HISS run on Ge1 La2 Ni8 Si1 (space group Immm, No. 71) finished: volume = 14.2 Å³ per atom
TM run on LaIr2B2 (space group Fddd) finished: volume = 15.1 Å³ per atom
r2SCAN run on Cu2CdSnTe2S2 (space group Fmm2) finished: volume = 25.5 Å³ per atom
r2SCAN run on MgTlO6I (space group P312), at 16 GPa finished: volume = 11.0 Å³ per atom
HSE06 run on CdGaAsTe (space group R3m) finished: volume = 28.5 Å³ per atom
PBEsol run on Ag1 Mo1 Ni2 (space group Pmm2, No. 25) finished: volume = 13.0 Å³ per atom
PBEsol run on CsAcS2 (space group P63/mmc) finished: volume = 33.7 Å³ per atom
r2SCAN+SOC run on BaNiPF (space group P4/nmm) finished: volume = 18.7 Å³ per atom
rigid-ion Morse (force field) run on Al2 Ca1 O8 Si2 (space group P-3, No. 147) finished: volume = 12.4 Å³ per atom; vs experiment: Al2 Ca1 O8 Si2 (P-1): volume 12.86 Å³/atom (diffraction)
GFN1-xTB (tight binding) run on Rh1 Ru7 (space group Fm-3m, No. 225) finished: volume = 14.1 Å³ per atom
HSE06 run on C3 Hf1 Ta2 V1 (space group R3m, No. 160) finished: volume = 12.0 Å³ per atom
HSE06 run on ordered Rb1.5K0.5S (space group P-4m2, No. 115) finished: volume = 38.1 Å³ per atom